Q: What does r2SCAN give for HfGe₂SiO₈ [No. 12]?
A: The hole effective mass mh* harmonically averaged over directions is 1.613 m_e.

Task: estimate the r2SCAN result for rock-salt SrS [Fm-3m] (at 4.5 GPa).
Answer: hole effective mass mh* harmonically averaged over directions 0.530 m_e and m.p. 3281 K
In experiments on SrS (cubic, Fm-3m) at ambient pressure, the melting point is 2226 °C.

Task: estimate the PBEsol result for MgZnO2 [P3m1] (+1.5% uniaxial strain along [0001], other dimensions held).
Answer: hole effective mass mh* harmonically averaged over directions 0.985 m_e, E_strain 1.285 meV atom⁻¹ and σ (uniaxial, tension positive) 2.651 GPa

Q: What does WC give for half-Heusler PtTiGe (biaxial ε∥ = +1.6%, (001) plane)?
A: The hole effective mass mh* harmonically averaged over directions is 0.637 m_e.

Task: estimate the PBE result for a 2D slab of CuF₂ (biaxial strain ε∥ = +1.2%).
Answer: hole effective mass mh* harmonically averaged over directions 1.776 m_e, highest spin magnetic moment among all atomic sites 0.708 μ_B, E_strain 0.306 meV atom⁻¹ and average in-plane stress (tensile positive) 0.461 N/m

Q: What does GFN1-xTB (tight binding) give for CSi₂N₄ [No. 11]?
A: The hole effective mass mh* harmonically averaged over directions is 1.971 m_e, the polycrystalline shear modulus in the Voigt-Reuss-Hill approximation is 109.7 GPa, the polycrystalline Young's modulus (Hill) is 286.9 GPa, the Poisson's ratio νH in the Hill approximation is 0.308 and the HV (empirical estimate) is 16.56 GPa.

Task: estimate the PBE+D3(BJ) result for Si2N2O [Cmc21] (-3% biaxial strain in the (010) plane).
Answer: hole effective mass mh* harmonically averaged over directions 1.646 m_e, E_strain 19.68 meV atom⁻¹ and average in-plane normal stress (+ tensile, − compressive) -9.144 GPa

Q: What does LDA give for GeSi₃O₈ [No. 5] (uniaxial [100] strain of -1.6%)?
A: The hole effective mass mh* harmonically averaged over directions is 2.442 m_e.

Task: estimate the PBEsol result for TiAg₂Cs₂Se₄ [No. 132].
Answer: hole effective mass mh* harmonically averaged over directions 0.488 m_e, polycrystalline shear modulus in the Voigt-Reuss-Hill approximation 13.88 GPa, polycrystalline Young's modulus (Hill) 35.32 GPa, elastic stiffness constant C11 53.32 GPa and elastic stiffness constant C12 14.29 GPa

Q: What does PBE+D4 give for InGa3S4 [P3m1]?
A: The hole effective mass mh* harmonically averaged over directions is 0.374 m_e.

Q: What does r2SCAN give for Sn₂PbBaO₆ [No. 123] (remark: doubtful)?
A: The hole effective mass mh* harmonically averaged over directions is 1.454 m_e.

Q: What does WC give for InScN₂ [No. 123] (remark: doubtful)?
A: The hole effective mass mh* harmonically averaged over directions is 0.515 m_e.

Task: estimate the r2SCAN result for Cu₂S [No. 224].
Answer: hole effective mass mh* harmonically averaged over directions 0.564 m_e, polycrystalline shear modulus in the Voigt-Reuss-Hill approximation 1.80 GPa, polycrystalline Young's modulus (Hill) 5.35 GPa, elastic stiffness constant C11 73.80 GPa and elastic stiffness constant C12 70.29 GPa
Experimentally, Cu2S (phase not stated) has a hole mass of 0.7 m_e (300 K).

Q: What does PBEsol give for CaSrZr2O6 [Amm2] (remark: doubtful)?
A: The hole effective mass mh* harmonically averaged over directions is 1.681 m_e.

Task: estimate the RPBE result for Al3PAs2 [Cmc21].
Answer: hole effective mass mh* harmonically averaged over directions 0.361 m_e

Task: estimate the PBE result for cubic CsPbBr3 [Pm-3m] (+0.8% uniaxial strain along [111]).
Answer: hole effective mass mh* harmonically averaged over directions 0.181 m_e, E_strain 0.099 meV atom⁻¹ and σ (uniaxial, tension positive) 0.092 GPa
As measured, unstrained CsPbBr3 (Pnma) has a hole mass of 0.26 m_e (angle-resolved photoelectron spectroscopy).